First-principles data

- Cd2Mg2S3Se in Amm2: PBEsol theoretical min. direct gap 1.604 eV
- rock-salt YN, uniaxial strain ∥ [001]: +3%, transverse dimensions constant: HSE06 theoretical min. direct gap 1.573 eV, E_strained − E_unstrained 12.11 meV/atom, uniaxial tensile stress (negative in compression) 8.348 GPa; vs experimental value: unstrained YN (Fm-3m): smallest direct gap 1.45 eV (powder, optical absorption edge)
- rhombohedral MgLa2SiO6 in R-3, No. 148: PBEsol theoretical min. direct gap 4.160 eV
- orthorhombic AlBN2 in Pmc21, No. 26: HSE06 theoretical min. direct gap 6.079 eV
- BaTiO3 in Amm2, +3% shear strain between [010] and [001]: HSE06 theoretical min. direct gap 4.053 eV; vs experimental value: unstrained BaTiO3 (P4mm): smallest direct gap 3.05 eV (298 K, optical absorption)
- orthorhombic LaLuO3 in Pnma, No. 62, uniaxially strained by -2% along [100]: HSEsol theoretical min. direct gap 6.203 eV; vs experimental value: unstrained LaLuO3 (perovskite, Pnma): optical gap 5.6 eV
- monoclinic Li2CaI4 in C2/m, No. 12: HSE06 theoretical min. direct gap 5.232 eV
- monoclinic ordered Mg0.25Zn0.75O in Pm, No. 6: PBEsol+U theoretical min. direct gap 1.903 eV; vs experimental value: Mg0.25Zn0.75O (alloy, P63mc): band gap 3.83 eV (film, optical absorption)
- hexagonal ScAuO2 in P63/mmc, No. 194, +1% isotropic strain within the (0001) plane: GW (G0W0@PBE) theoretical min. direct gap 2.978 eV
- rhombohedral Cu3VS3Se in R3m, No. 160: HSE06 theoretical min. direct gap 2.318 eV
- chalcopyrite CuGaSe2: HSE06 theoretical min. direct gap 1.351 eV; vs experimental value: band gap 1.6 eV
- triclinic Cs2Hg3Zr2S8 in P-1, No. 2: DD-PBE0 theoretical min. direct gap 3.548 eV